Calculated properties

MgCdHg8Se10 [P3m1]
functional: r2SCAN
theoretical density: 7.168 g/cc
avg. NN distance rNN: 2.664 Å
lattice parameter a: 4.362 Å
c: 35.59 Å
mean distance between the mercury site and the 4 closest atoms: 2.680 Å

AuAg7InSn [Pm], +1.6% uniaxial strain along [001], other dimensions held
functional: r2SCAN
avg. NN distance rNN: 2.894 Å
distance from indium to the closest atom in its first coordination shell: 2.966 Å
maximum distance from In to its first-shell neighbors: 3.202 Å

Ag2CrOF4 [Cmc2_1]
functional: PBE+U
lattice parameter a: 3.752 Å
lattice parameter b: 12.50 Å
c: 10.40 Å

ZrGe2SiSe8 [Imm2], at 4 GPa
functional: MS2
theoretical Eg: 0.0 eV

Cs3La3Si2Br4 [Cc]
functional: PBE+D3(BJ)
remark: doubtful
electron effective mass m*: 0.82 m0

Nb3V3As2 [R32], -0.8% uniaxial strain along [11-20]
functional: PBE
volume: 15 Å^3/atom

elpasolite K2NaAlF6, +0.75% biaxial strain in the (111) plane
functional: PBE
strain-induced change in total energy: 0.203 meV atom⁻¹
direction-averaged in-plane stress σip (positive for tension): 0.659 GPa

Co2NCl [P3m1]
functional: PBE
remark: doubtful
lattice parameter a: 3.176 Å
c: 5.978 Å
theoretical density: 5.319 g/cc
avg. NN distance rNN: 1.948 Å

FeO [I-4m2], at 6 GPa
functional: PBE+U
maximum spin magnetic moment on a single atom: 3.263 Bohr magnetons
experiment: FeO (Fm-3m): ordered moment 4.03 μB (for Fe, for the composition Fe₀.₉₉O, at 8 K, by neutron diffraction, on a powder)

SnCSi [Pm]
functional: PBE
ΔEf: 0.6 eV per atom

Al2B2N3P [Amm2]
functional: PET-OMAD-S (machine-learned potential)
volume: 10 Å^3/atom

Ag2PbGeO4 [P-3m1], at 4 GPa
functional: PBEsol
theoretical Eg: 0.0 eV